CoNiAl2 [No. 10], -1.5% biaxial strain in the (010) plane; DFT-PBEsol; unit cell dimension a 4.104 Å; b 2.732 Å; lattice constant c 4.589 Å; mass density 5.970 g/cm^3; ⟨dNN⟩ 2.442 Å; shortest bond length from Al to its first coordination sphere 2.442 Å
WSSe [No. 164], +1% uniaxial strain along [11-20]; DFT (LDA) (remark: doubtful); electron effective mass m* 0.50 m0
Ni4TiSnO8 [No. 216]; PBEsol+U (remark: not the ground state); magnetization M 0.6 Bohr magnetons per atom
InS, sheet, +0.75% uniaxial strain in its plane, at right angles to a shortest lattice vector; DFT-PBE; electron effective mass m* 0.24 m0
fluorite-type platinum dialuminide [No. 225]; rSCAN (remark: doubtful: it includes the strain energy of another functional's geometry); enthalpy of formation -1.0 eV per atom [expt.: formation enthalpy = -252 kJ/mol (quoted from the de Boer and Pretorius compilations)]
β-LiAl [Fd-3m], +1.5% biaxial strain in the (001) plane; revPBE (remark: without LO-TO splitting); highest optical phonon frequency at Γ 379 cm^-1
GeScGaSe4 [No. 119]; DFT-PBE; mass density 5.149 g/cm^3; ⟨dNN⟩ 2.690 Å; unit cell dimension a 5.458 Å; lattice constant c 10.89 Å; average nearest-neighbor distance at the 6-coordinate Sc site 2.718 Å
Hg2Zn5S6Te [R3m], -2% biaxial strain in the (0001) plane; DFT (LDA); average volume per atom 21 Å^3/atom